With r2SCAN meta-GGA, we obtain for tetragonal tantalum sulfide (Ta2S) (No. 129) a volume of 17.4 Å³ per atom. As measured, Ta2S (Pbcm) has a volume of 17.35 Å³/atom (diffraction).

Calculations on orthorhombic LaNi2Al3 intermetallic (No. 63) with r2SCAN meta-GGA yield a volume of 16.8 Å³ per atom. In experiments on it, the volume is 17.06 Å³/atom (diffraction).

Calculations on monoclinic ZnTl2O2Cl4 (No. 12) with r²SCAN+rVV10 yield a volume of 20.2 Å³ per atom.

With r2SCAN meta-GGA, we obtain for pyrochlore cadmium pyrotantalate a volume of 12.8 Å³ per atom. When Cd2Ta2O7 (Fd-3m) is measured, the volume is 12.71 Å³/atom (diffraction).